PBE+D3(BJ) run on HfVSe4 (space group #10) finished: N(E) within ~0.2 eV of EF = 0.454 states/eV per atom, electron spin polarization in an energy window around EF = 70.90 %, largest single-site spin moment (m_max) = 1.235 μ_B, orientationally averaged unscreened plasma frequency = 2.241 eV, product of resistivity and electron mean free path, averaged over directions = 36.98 10⁻¹⁶ Ω m²
SCAN run on Tl2NCl (space group #31) finished: theoretical Eg = 0.7 eV
PBE+U run on EuCo3Si2 (space group Imma) finished: lattice constant a = 6.794 Å, b-axis length = 9.328 Å, c-axis lattice parameter = 5.377 Å
DFT-PBEsol run on ordered Hg0.8Zn0.2Se (space group #160) finished: heat of formation = -0.3 eV atom⁻¹
rev-vdW-DF2 run on Ge2Ga2Se5 (space group #164), under 6 GPa finished: volume change = -9.503 %
WC run on CuS (space group #131), under uniaxial strain of -0.8% in the [100] direction finished: theoretical Eg = 0.0 eV
PBE+D3 run on Na2LiS3 (space group Amm2) finished: electron effective mass = 0.35 m_e
DFT-PBEsol run on cubic ZnS, under uniaxial strain of +1% in the [110] direction finished: theoretical minimum vertical band gap = 1.838 eV; vs experiment: unstrained ZnS (zincblende, F-43m): band gap 3.7 eV (300 K)
DFT-PBE run on alpha-NiS, under uniaxial strain of +1% in the [1-100] direction finished: theoretical Eg = 0.0 eV; vs experiment: unstrained NiS (hexagonal NiAs-type, low-temperature phase, P63/mmc): band gap 0.15 eV (single crystal, optical reflectivity)
revTPSS run on KCaCO3F (space group #187) finished: electron effective mass = 0.60 m_e
DFT-r2SCAN run on ordered AlP0.2As0.4Sb0.4 (space group #8), under uniaxial strain of +2.4% in the [001] direction (remark: doubtful) finished: electron effective mass = 0.36 m_e
DFT-PBEsol run on WSeTe, sheet finished: lattice constant a = 3.383 Å, mean nearest-neighbor separation = 2.594 Å, separation of the outermost nuclei along the surface normal = 3.492 Å
DFT-PBEsol run on ordered Hg0.25Cd0.75S0.5Se0.5 (space group #156), +2% (0001) biaxial strain (remark: without LO-TO splitting) finished: maximum zone-center phonon frequency (no LO-TO splitting) = 276 1/cm
DFT-PBE run on ordered Ba0.5Sr0.5HfO3 (space group #44) finished: heat of formation = -3.4 eV atom⁻¹
PET-MAD-S 1.6 (machine-learned potential) run on NaCuHfN2 (space group #115) finished: shear modulus (VRH average) = 27.96 GPa, E_VRH = 74.31 GPa, C11 = 162.8 GPa, C12 = 100.6 GPa, C13 = 24.50 GPa, C33 = 90.65 GPa
DFT-HSE06 run on ordered Hf0.5Zr0.5O2 (space group #115), +1.5% (100) biaxial strain finished: theoretical Eg = 5.9 eV
Stillinger-Weber (force field) run on Cd2ZnS3 (space group Imm2) finished: atomic volume = 23 Å^3/atom
DFT-PBE run on ordered WSe1.5Te0.5, 2D sheet, under an in-plane biaxial strain of +1% finished: strain energy = 2.408 meV atom⁻¹, avg. in-plane σ2D (tension > 0) = 1.262 N/m
DFT-r2SCAN run on Y2MnFeO6 (space group #187), under 16 GPa (remark: not the ground state) finished: theoretical Eg = 0.0 eV
PET-OMat-S (machine-learned potential) run on B5N3As2 (space group #44) finished: frequency of the lowest Γ-point optical mode (negative values denote imaginary frequencies) = 184.8 1/cm
PBE+D3(BJ) run on In2AlAs3 (space group #119) finished: shear modulus (VRH average) = 29.83 GPa, E_VRH = 76.65 GPa, C11 = 106.6 GPa, C12 = 26.17 GPa, C13 = 46.13 GPa
PW91 run on ordered In0.25Ga0.5Al0.25As (space group #115) finished: theoretical minimum vertical band gap = 0.192 eV
DFT-HSE06 run on ordered AlP0.5As0.5 (space group #8) finished: theoretical Eg = 2.1 eV
GFN1-xTB (tight binding) run on CuAu-ordered InGaP2 (space group P-4m2) finished: atomic volume = 24 Å^3/atom